{"compound": "cobalt orthosilicate", "space_group": "Fd-3m, no. 227", "experimental value": "Co2SiO4 (Pnma): formation enthalpy = -353 kcal/mol (single crystal, 298 K)", "method": "GGA-PBEsol", "ΔHf [eV/atom]": -1.54}
{"compound": "Ga3SeS2", "space_group": "C2/m, no. 12", "system": "+0.8% biaxial strain in the (010) plane", "method": "HSE06@PBE", "calculated band gap [eV]": 2.02}
{"compound": "Ca2AgPb", "space_group": "Amm2, no. 38", "method": "GGA-PBE", "density of states N(E) averaged over approximately EF ± 0.2 eV [states/eV per atom]": 0.461, "⟨vF⟩ [10⁵ m/s]": 4.379}
{"compound": "copper(I) vanadate", "space_group": "I-42m, no. 121", "system": "at 6 GPa", "method": "GGA-PBE", "cell volume per atom [Å3/atom]": 11.4}
{"compound": "niobium iron antimonide", "space_group": "F-43m, no. 216", "method": "DFT-LDA", "cell volume per atom [Å3/atom]": 16.8}
{"compound": "wakefieldite (cerium vanadate)", "system": "-1.6% biaxial strain in the (100) plane", "experimental value": "unstrained CeVO4 (I41/amd): volume = 14.62 Å³/atom (diffraction)", "method": "GGA-PBE", "cell volume per atom [Å3/atom]": 14.3}
{"compound": "Rb2TlCr3F12", "space_group": "R-3m", "method": "PBE+U", "lattice parameter a [Å]": 7.499, "c-axis lattice parameter [Å]": 19.09}
{"compound": "SrReSbBi", "space_group": "I4/mmm, no. 139", "method": "MACE-MPA-0 (machine-learned potential)", "remark": "doubtful: it relaxed to a cell whose proportions differ from the given one's by over 8%", "cell volume per atom [Å3/atom]": 28.1}
{"compound": "IrCu", "space_group": "P-6m2, no. 187", "method": "GGA-PBE", "density of states N(E) averaged over approximately EF ± 0.2 eV [states/eV per atom]": 1.247, "⟨vF⟩ [10⁵ m/s]": 2.968}
{"compound": "Cd2Sn2S3Se", "space_group": "Cm, no. 8", "method": "GGA-PBEsol", "lattice parameter a [Å]": 13.09, "b lattice parameter [Å]": 4.011, "c-axis lattice parameter [Å]": 6.939, "density [g/cc]": 5.905, "mean nearest-neighbour distance [Å]": 2.719, "∠(a, c) of the conventional cell [°]": 100.3}
{"compound": "ordered W0.5Mo0.5N", "space_group": "P-3m1, no. 164", "method": "PW91", "density of states N(E) averaged over approximately EF ± 0.2 eV [states/eV per atom]": 0.450, "⟨vF⟩ [10⁵ m/s]": 7.178}
{"compound": "HfWO4", "space_group": "Pc, no. 7", "system": "-2.25% biaxial strain in the (100) plane", "method": "MACE-MPA-0 (machine-learned potential)", "cell volume per atom [Å3/atom]": 11.6}
{"compound": "MnCoPd6", "space_group": "P4/mmm, no. 123", "method": "MACE-MPA-0 (machine-learned potential)", "cell volume per atom [Å3/atom]": 15.0}
{"compound": "Hg2Zn6S7Se", "space_group": "P3m1, no. 156", "method": "SevenNet-0 (machine-learned potential)", "shear modulus (VRH average) [GPa]": 23.28, "VRH-averaged elastic modulus E [GPa]": 61.96, "elastic stiffness constant C11 [GPa]": 92.30, "elastic stiffness constant C12 [GPa]": 48.44, "elastic stiffness constant C13 [GPa]": 38.77, "elastic stiffness constant C33 [GPa]": 112.6}
{"compound": "IrRh2Co3", "space_group": "Cm", "system": "+6.75% shear strain between [010] and [001]", "method": "GGA-PBEsol", "net magnetization [μB/atom]": 0.91}
{"compound": "Sn2ZnO3", "space_group": "P4/nmm", "method": "r2SCAN+D3(BJ)", "lattice parameter a [Å]": 3.870, "c-axis lattice parameter [Å]": 13.44, "density [g/cc]": 5.786, "mean nearest-neighbour distance [Å]": 2.153, "shortest center-to-vertex distance in the Zn coordination polyhedron [Å]": 1.981, "distance from zinc to the furthest atom in its first coordination sphere [Å]": 1.981}